In the lab, NiI2 (R-3m) shows an ordered moment of 1.6 μB (for Ni, at 4.2 K). According to BLYP, CdCl2-type NiI₂ [R3̄m] (remark: it relaxed far from the starting structure) has a spin moment per Ni atom of 1.29 μ_B.
According to vdW-DF3-opt2, NiSO4·H2O [C2/c] has a spin moment per Ni atom of 1.58 μ_B.
Measurements on Ni3 O6 Te1 (R3) find an ordered moment of 1.93 μB (for Ni, 1.5 K, neutron powder diffraction). At the revPBE+D3 level, Ni3 O6 Te1 [R3] (remark: D3 may have made this false) shows a spin moment per Ni atom of 1.50 μ_B.
Measurements on C1 Ni1 O3 (R-3c) find an ordered moment of 1.9 μB (for Ni, at 4.5 K, by neutron diffraction, on a powder). At the r2SCAN+U level, C1 Ni1 O3 [R3̄c] shows a spin moment per Ni atom of 1.72 μ_B.
At the MS2 level, Ni3 S4 [Fd3̄m] shows a spin moment per Ni atom of 0.93 μ_B.
According to vdW-DF-cx, full-Heusler Ni₂MnSn has a spin moment per Ni atom of 0.24 μ_B and a spin moment per Mn atom of 3.47 μ_B.
Measurements on LiNiPO4 (Pnma) find an ordered moment of 2.2 μB (olivine, for Ni). At the MS2 level, olivine-type LiNiPO₄ shows a spin moment per Ni atom of 1.66 μ_B.
According to B3LYP, Fe2P-type Ni₂P has a spin moment per Ni atom of 0.00 μ_B.
Measurements on Ni2 O4 Si1 (Pnma) find an ordered moment of 2.03 μB (for Ni, 2 K, neutron powder diffraction). According to r2SCAN+rVV10, Ni2 O4 Si1 [Fd3̄m] has a spin moment per Ni atom of 1.65 μ_B.
In experiments on NiO (Fm-3m), the ordered moment is 2 μB (for Ni, bulk). According to PBE+D3, NiO [Fm-3m] (remark: D3 may have made this false) has a spin moment per Ni atom of 1.36 μ_B.
In the lab, NiCr2O4 (Fddd) shows an ordered moment of 1.83 μB (for Ni, 2 K, neutron powder diffraction) and an ordered moment of 1.49 μB (for Cr, 2 K, neutron powder diffraction). At the optB88-vdW level, spinel NiCr₂O₄ [Fd3̄m] shows a spin moment per Ni atom of 1.25 μ_B and a spin moment per Cr atom of 2.29 μ_B.
At the RPBE level, infinite-layer LaNiO₂ shows a spin moment per Ni atom of 0.74 μ_B.